Simulation summary

Formula	Space group	Theory	Result	expt.
AlRh2Fe3	Cmmm	r²SCAN	computed bandgap energy 0.00 eV	-
BiNa3O4	P2/c	r2SCAN+rVV10	atomic volume 12.7 Å³ per atom	volume = 13.08 Å³/atom (diffraction)